Computed values

* TaRu2In(110) slab [P4/mmm, no. 123], 4.5 Å thick: r2SCAN meta-GGA mean nearest-neighbour (NN) spacing 2.585 angstrom, extent of the slab's atomic coordinates along the surface normal 2.760 angstrom, closest atom–atom distance 2.496 angstrom
* IrRhZnSn(110) slab [F-43m, no. 216], 8.8 Å thick: HSEsol electron work function 4.94 eV
* Sr3SiO [Pnma, no. 62]: r2SCAN+D4 calculated largest Eg near the Fermi energy 0.575 eV, calculated highest occupied to lowest unoccupied eigenvalue gap 0.575 eV [experiment: band gap 0.84 eV (powder, diffuse reflectance)]
* Nb6SnS8 [P-3, no. 147], neutral V(S) (6-fold site), periodic cell with 30 atoms: TM (remark: doubtful) DOS near EF (about ±0.4 eV) 0.313 states/eV per atom
* ZnSnO3 [Pnc2, no. 30]: rigid-ion Morse (force field) lowest q = 0 optical phonon frequency ν_opt (minus sign if imaginary) 87.47 1/cm
* Ag2PdO2 [C2/m], (110) surface, 11.3 Å film: r2SCAN+rVV10 electron affinity 5.19 eV
* K2CdPbO4 [P2/m, no. 10], neutral H(i), periodic cell with 32 atoms: r2SCAN meta-GGA calculated largest Eg near the Fermi energy 1.079 eV, calculated highest occupied to lowest unoccupied eigenvalue gap 0.000 eV
* Fr2AgBiCl6 [Fm-3m, no. 225]: DFT (PBEsol) calculated largest Eg near the Fermi energy 1.604 eV, calculated highest occupied to lowest unoccupied eigenvalue gap 1.604 eV
* LaTiIr2Ga [I-4m2], (100) surface, 6.1 Å film: r2SCAN meta-GGA DOS near EF (about ±0.2 eV) 0.612 states/eV per atom
* LaAg3Sb2(10-10) slab [P-3m1, no. 164], 8.0 Å thick: PET-OMat-S (machine-learned potential) E_surf 0.68 J/m2
* NbMo2ReS8 [Pmm2], I substituting for S (next to 1 Mo and 2 Nb), 1 in 16: HSE06+D3(BJ) DOS near EF (about ±0.4 eV) 0.189 states/eV per atom
* KIrS2 [R3m, no. 160], Sb(S) (site 1 of 2), site fraction 1/14: HSE06 hybrid DFT (remark: doubtful: it includes the strain energy of another functional's geometry) energy of substitution 2.62 eV